Calculated properties

W<sub>2</sub>ZrNbC<sub>4</sub> (Imma, no. 74), Imma order with 62% unlike pairs | HSE06 (remark: doubtful: it includes the strain energy of another functional's geometry) | formation energy: -0.3 eV/atom
ZrTaCSn (P3m1), P3m1 order with 33% unlike pairs | BLYP (remark: doubtful: it includes the strain energy of another functional's geometry) | formation energy: -0.5 eV/atom
Mo<sub>3</sub>S<sub>3</sub>Se<sub>2</sub>Te (P3m1, no. 156) | HSE06+D3(BJ) (remark: doubtful: it includes the strain energy of another functional's geometry) | formation energy: -0.8 eV/atom
Cs2Li4Ac2BiSb3 (Cm) | PBEsol | formation energy: -0.8 eV/atom
UNaK<sub>2</sub>I<sub>6</sub> (Fm-3m, no. 225) | HSE06 (remark: doubtful: it includes the strain energy of another functional's geometry) | formation energy: -1.5 eV/atom
Ca4ZnCu5Sn2 (Amm2) | HSE06 (remark: doubtful: it includes the strain energy of another functional's geometry) | formation energy: -0.3 eV/atom
NbCr2B4 (Immm) | MACE-MPA-0 (machine-learned potential) | formation energy: -0.5 eV/atom
Ag<sub>4</sub>Cu<sub>5</sub> (I4/m, no. 87) | MS-PBEl (remark: doubtful: it includes the strain energy of another functional's geometry) | formation energy: 0.1 eV/atom
Ga<sub>5</sub>Fe<sub>2</sub>Ba (Immm, no. 71) | SevenNet-l3i5 (machine-learned potential) (remark: doubtful: it relaxed to a cell whose proportions differ from the given one's by over 8%) | formation energy: -0.3 eV/atom
USb (P63/mmc), started as wurtzite | PET-OMat-S (machine-learned potential) | formation energy: 0.3 eV/atom [experimental value: USb (Fm-3m): formation enthalpy -138.5 kJ/mol (298.15 K, direct reaction calorimetry)]
Ni<sub>8</sub>CoFe<sub>3</sub> (Cmmm, no. 65) | HSE06 | formation energy: -0.3 eV/atom
HfTiNi2Ge4 (P4mm) | LDA (remark: doubtful: it includes the strain energy of another functional's geometry) | formation energy: -0.6 eV/atom
TaAlMg<sub>2</sub>O<sub>6</sub> (R3, no. 146) | HSE06 | formation energy: -3.0 eV/atom
VLiPO (Pmma, no. 51) | PBEsol | formation energy: -1.4 eV/atom
C<sub>12</sub>F<sub>8</sub>N<sub>4</sub>S<sub>2</sub> (C2/m, no. 12) | r2SCAN+rVV10 | formation energy: -0.3 eV/atom
PbNi<sub>3</sub> (Pm-3m, no. 221) | RPA@r2SCAN | formation energy: 0.1 eV/atom
SrNiPb3 (I4mm) | PET-OMat-S (machine-learned potential) | formation energy: -0.2 eV/atom
BaRhAsO6 (P-31c) | PBEsol | formation energy: -1.6 eV/atom
Co<sub>2</sub>YGe<sub>2</sub> (I4/mmm, no. 139) | PET-OMat-S (machine-learned potential) | formation energy: -0.6 eV/atom
ZnCdSe<sub>2</sub> (P3m1, no. 156) | r²SCAN | formation energy: -0.8 eV/atom
YScCTe (P63mc) | HSE06 | formation energy: -1.0 eV/atom
Y3PbB (Pm-3m) | PBEsol | formation energy: -0.5 eV/atom
GdBaS<sub>2</sub> (R-3m, no. 166) | r²SCAN (remark: doubtful: it includes the strain energy of another functional's geometry) | formation energy: -2.3 eV/atom
NiSr<sub>2</sub>O<sub>4</sub> (Fd-3m, no. 227) | r²SCAN | formation energy: -1.8 eV/atom
InSbSSe<sub>2</sub> (P3m1, no. 156) | r2SCAN+D3(BJ) | formation energy: -0.5 eV/atom
TaTi<sub>2</sub>C (P6<sub>3</sub>/mmc, no. 194) | OFR2 | formation energy: -0.5 eV/atom
IrRu<sub>3</sub> (Pmm2, no. 25) | MACE-MPA-0 (machine-learned potential) | formation energy: 0.0 eV/atom
MgCaRb<sub>2</sub>Sb<sub>2</sub> (P-4m2, no. 115) | PET-MAD-S 1.6 (machine-learned potential) | formation energy: -0.9 eV/atom
LaFeO3 (R-3c) | PBEsol | formation energy: -2.5 eV/atom [experimental value: LaFeO3 (Pnma): formation enthalpy -1351 kJ/mol (compiled experimental thermochemistry)]
Mn2NiSn (P4/mmm) | r²SCAN | formation energy: -0.1 eV/atom
BaCaZnS3 (Cmcm) | PBEsol | formation energy: -1.7 eV/atom
MnTi<sub>7</sub>B<sub>8</sub> (Cm, no. 8) | SCAN+rVV10 (remark: doubtful: it includes the strain energy of another functional's geometry) | formation energy: -0.8 eV/atom